{"formula": "Ba2BiSbO6", "sg": "R-3", "case": "at 2 GPa", "xc": "HISS", "theoretical band gap [eV]": 3.43}
{"formula": "Ca2YS3", "sg": "P-3m1", "xc": "DFT (LDA)", "theoretical band gap [eV]": 0.00}
{"formula": "Ti3WCN3", "sg": "P4/mmm", "xc": "DFT (LDA)", "theoretical band gap [eV]": 0.00}
{"formula": "orthorhombic Ag3Sn", "case": "+1.5% [010] uniaxial strain", "xc": "DFT-PBEsol", "theoretical band gap [eV]": 0.00, "experiment": "unstrained Ag3Sn (Pmmn): band gap = 0 eV (a metal, no gap)"}
{"formula": "NaAg3TiS4", "sg": "P-43m", "xc": "AM05", "theoretical band gap [eV]": 1.49}
{"formula": "Mn2CoGe", "sg": "F-43m", "case": "+4.5% [110]/[001] shear strain", "xc": "DFT-HSE06", "theoretical band gap [eV]": 0.00}
{"formula": "AgAlSe2O8", "sg": "C2/m", "xc": "DFT-HSE06", "theoretical band gap [eV]": 3.77}
{"formula": "In3Al2PSb4", "sg": "R3m", "case": "under biaxial strain of +1% in the (0001) plane", "xc": "DFT-HSE06", "theoretical band gap [eV]": 0.28}
{"formula": "MgLu3Y2", "sg": "P4/mmm", "xc": "AM05+U", "theoretical band gap [eV]": 0.00}
{"formula": "Sr2HgO3", "sg": "R-3m", "case": "in the unit cell of Ba2HgO3", "xc": "DFT-HSE06", "theoretical band gap [eV]": 3.17}
{"formula": "V3Sn", "sg": "P4/mmm", "xc": "AM05", "theoretical band gap [eV]": 0.00, "experiment": "V3Sn (Pm-3n): band gap = 0 eV (a metal, no gap)"}
{"formula": "Hg3SSe2", "sg": "P3m1", "case": "in the unit cell of Cd3SSe2", "xc": "M06-2X", "theoretical band gap [eV]": 2.47}
{"formula": "Zn2InHgAl2", "sg": "P4mm", "xc": "DFT-HSE06", "theoretical band gap [eV]": 0.00}
{"formula": "BaSrTe2", "sg": "P4/mmm", "case": "under an applied pressure of 2 GPa", "xc": "DFT-HSE06", "theoretical band gap [eV]": 2.27}
{"formula": "Mg2STe", "sg": "P3m1", "xc": "PBE0", "theoretical band gap [eV]": 3.03}
{"formula": "Zr2CN4", "sg": "P-3m1", "xc": "PBE0", "theoretical band gap [eV]": 3.76}
{"formula": "Ag3Al5", "sg": "Amm2", "xc": "DFT-PBEsol", "theoretical band gap [eV]": 0.00}
{"formula": "IrRhPt10", "sg": "I4/mmm", "case": "under an applied pressure of 4.5 GPa", "xc": "HSEsol", "theoretical band gap [eV]": 0.00}
{"formula": "normal spinel MgIn2O4", "xc": "M05", "theoretical band gap [eV]": 4.61}
{"formula": "Mg3HgS3Se", "sg": "Cm", "xc": "r²SCAN+SOC", "theoretical band gap [eV]": 1.94}
{"formula": "Fe4HfSi3", "sg": "P4/mmm", "xc": "optB88-vdW", "theoretical band gap [eV]": 0.00}
{"formula": "LaCo2SnSi", "sg": "I4mm", "xc": "PBEsol+DMFT", "theoretical band gap [eV]": 0.00}
{"formula": "MgLaAgP2", "sg": "P3m1", "case": "in the unit cell of MgLaAuP2", "xc": "DFT-PBEsol", "theoretical band gap [eV]": 0.66}
{"formula": "Ti2HfN3", "sg": "Immm", "case": "in the unit cell of Ti2NbN3", "xc": "r²SCAN+D3(BJ)-ATM", "theoretical band gap [eV]": 0.00}